First-principles data

magnesium pyrovanadate [C2/m] by r²SCAN → computed electronic band gap 2.86 eV
Rb2Pt3S4 [Fmmm] by SevenNet-0 (machine-learned potential) → mean atomic volume 27.0 Å3/atom [experiment: volume 25.59 Å³/atom (diffraction)]
yttrium zirconium arsenide YZrAs [I4/mmm] by HISS → density of states N(E) averaged over approximately E_F ± 0.4 eV 0.720 states/eV per atom
V2Fe3NiZn6 intermetallic [I4mm] by GGA-PBEsol (remark: doubtful) → net magnetic moment μ 0.62 μ_B/atom
cesium rubidium lithium bromide CsRbLi2Br4 [Imm2] by PBEsol+D3 → polycrystalline shear wave velocity 1.338 km/s, Debye temperature from elastic constants 141.1 K
BaSnCuSe3, (001) film, about 9 Å thick (on the ordered crystal's own axes), with Te for the outermost Se by MS-B86bl → workfunction 4.72 eV
Po [Pm-3m] by r²SCAN → computed electronic band gap 0.00 eV [experiment: band gap 0 eV (metallic, no gap)]
Ag4CuAl3 [P2/m], neutral Ag vacancy (next to 4 Ag, 4 Al and 4 Cu), 32-atom cell by LDA → density of states N(E) averaged over approximately E_F ± 0.4 eV 0.270 states/eV per atom
In3GaAl2P6 [Cm] by PET-OMAD-S (machine-learned potential) → polycrystalline shear modulus in the Voigt-Reuss-Hill approximation 34.67 GPa, E_Hill 89.72 GPa, highest Gamma-point phonon wavenumber of the calculated cell 427.7 cm⁻¹, Poisson's ratio ν_H in the Hill approximation 0.294, Vickers hardness predicted by an empirical model 5.235 GPa, longitudinal sound speed in the polycrystalline material 5.463 km/s
vanadium molybdenum chromium nitride VMo2CrN4 [P-6m2] by r²SCAN+rVV10 → density of states N(E) averaged over approximately E_F ± 0.2 eV 0.449 states/eV per atom
Sc8Ta intermetallic [I4/mmm] by HSE → computed electronic band gap 0.00 eV
Mo4RuRh7Co4 intermetallic [Fmm2] by GGA-PBEsol → density of states N(E) averaged over approximately E_F ± 0.4 eV 0.996 states/eV per atom, polycrystalline shear modulus in the Voigt-Reuss-Hill approximation 162.5 GPa, E_Hill 412.6 GPa, highest Gamma-point phonon wavenumber of the calculated cell 263.5 cm⁻¹, ΔE_mix vs. Pmm2 MoRu2Co and Pmm2 MoRh2Co -1.723 meV per atom, Poisson's ratio ν_H in the Hill approximation 0.270
potassium sodium antimonide KNa2Sb [Fm-3m], (110) surface plane, 13.6 Å thick by vdW-DF-cx (remark: doubtful: it includes the strain energy of another functional's geometry) → surface formation energy 0.52 J m⁻²
barium strontium silver phosphide BaSrAg2P2 [P-3m1], Te_P center, 1/8 substitution by PET-OMat-S+D3(BJ) (machine-learned potential) → substitutional energy -0.16 eV
tungsten molybdenum rhenium sulfide WMo2ReS8 [Cm], two-dimensional structure, 2 ML by r²SCAN+D3(BJ) → density of states N(E) averaged over approximately E_F ± 0.2 eV 0.360 states/eV per atom
barium manganese tin oxide Ba3MnSn2O9 [P-3m1], Bi_Sn center, 1/4 substitution by GGA-PBEsol → substitutional energy 2.40 eV